Computed values

Within r2SCAN+rVV10, the (0001) facet of Ca3SnSe4 (R-3m) (remark: may be polar) is found to have a surface energy per unit area of 1.77 J/m2. Within r2SCAN, Reuss's bound at 300 K, PrAlO3 (R-3c) is found to have a r2SCAN-calculated K_Reuss at 300 K of 196.6 GPa. Within PBEsol, the (311) facet of fcc Cu is found to have a vacuum work function of 4.58 eV. As measured, it has a work function of 4.42 eV ((311) face). Within r2SCAN+rVV10, SbAs2Se6 (C2/c) is found to have a theoretical VBM–CBM gap of 0.00 eV.